Task: estimate the r²SCAN+rVV10 result for Sn2W2S3Se5 (space group P3m1, #156).
Answer: volume 22 Å^3/atom

Task: estimate the hybrid DFT (HSE06) result for In2B2NAs3 (space group Amm2, #38).
Answer: volume 18 Å^3/atom

Task: estimate the DFT (r2SCAN) result for Ba3CoC4 (space group C2/m, #12).
Answer: volume 21 Å^3/atom

Q: What does DFT (r2SCAN) give for FeSnSi2 (space group Cmcm)?
A: The volume is 15 Å^3/atom.

Q: What does DFT (r2SCAN) give for Sc6HfZrO2 (space group Cm, #8)?
A: The volume is 19 Å^3/atom.

Task: estimate the r²SCAN+D3(BJ) result for C2H8MgN2O4S2 (space group P2_1/c, #14) (at p = 4 GPa).
Answer: volume 10 Å^3/atom
Experimentally, C2H8MgN2O4S2 (P21/c) at ambient pressure has a volume of 12.83 Å³/atom (diffraction).

Task: estimate the DFT (PBEsol) result for Y6AlN7 (space group I4/mmm, #139).
Answer: volume 14 Å^3/atom

Q: What does MACE-MPA-0 (machine-learned potential) give for CsLiLaRuO6 (space group F-43m)?
A: The volume is 16 Å^3/atom.

Q: What does SevenNet-l3i5 (machine-learned potential) give for PbSn4Se5 (space group C2/m, #12)?
A: The volume is 28 Å^3/atom.

Q: What does DFT (PBEsol) give for Cr3N2 (space group R-3c, #167)?
A: The volume is 9 Å^3/atom.

Task: estimate the r²SCAN+rVV10 result for SnWSSe3 (space group Pm, #6).
Answer: volume 24 Å^3/atom

Task: estimate the SOGGA result for CsTlLi2Br4 (space group I-42m).
Answer: volume 32 Å^3/atom